{"compound": "Cu2O", "space_group": "Pn-3m", "system": "+1.5% uniaxial strain along [001]", "observed": "unstrained Cu2O (Pn-3m): volume 12.97 Å³/atom (diffraction)", "method": "PBE+D3(BJ)", "mean atomic volume [Å^3/atom]": 13.1}
{"compound": "Zn3HgSe4", "space_group": "P-43m", "method": "revPBE+D3", "mean atomic volume [Å^3/atom]": 23.7}
{"compound": "Zn3Na", "space_group": "Pm-3m", "method": "PBE+D3(BJ)", "mean atomic volume [Å^3/atom]": 16.8}
{"compound": "W3Nb2", "space_group": "R-3m", "method": "PBEsol", "mean atomic volume [Å^3/atom]": 16.3}
{"compound": "fluorite CdF2", "system": "at 10 GPa", "observed": "CdF2 (Fm-3m) at ambient pressure: volume 13.03 Å³/atom (diffraction)", "method": "PET-OMAD-S (machine-learned potential)", "mean atomic volume [Å^3/atom]": 12.1}
{"compound": "SnSrP", "space_group": "P4/nmm", "method": "r2SCAN", "mean atomic volume [Å^3/atom]": 28.7}
{"compound": "rutile-type RuO2", "system": "-0.5% uniaxial strain along [001]", "observed": "unstrained RuO2 (P42/mnm): volume 10.46 Å³/atom (diffraction)", "method": "WC", "mean atomic volume [Å^3/atom]": 10.4}
{"compound": "B2 YZn", "space_group": "Pm-3m", "observed": "volume 22.56 Å³/atom (diffraction)", "method": "PBE", "mean atomic volume [Å^3/atom]": 22.8}
{"compound": "ordered Hf0.5Ti0.5N", "space_group": "R-3m", "method": "PET-MAD-S 1.6 (machine-learned potential)", "mean atomic volume [Å^3/atom]": 10.6}
{"compound": "TiPbO3", "space_group": "P4mm", "observed": "volume 12.63 Å³/atom (diffraction)", "method": "optB88-vdW", "mean atomic volume [Å^3/atom]": 13.0}
{"compound": "rock-salt NaCl", "space_group": "Fm-3m", "observed": "volume 22.42 Å³/atom (295 K, diffraction)", "method": "rSCAN", "mean atomic volume [Å^3/atom]": 21.9}
{"compound": "ordered AlP0.5As0.5", "space_group": "P3m1", "system": "-2.4% biaxial strain in the (11-20) plane", "method": "PBE", "mean atomic volume [Å^3/atom]": 21.5}